triclinic BiNbO₄, (010)-plane biaxial strain: +1%, cell clamped out of plane
functional: r²SCAN
calculated smallest direct gap: 3.117 eV
experimental value: unstrained BiNbO4 (P-1): band gap 3.36 eV (powder, diffuse reflectance)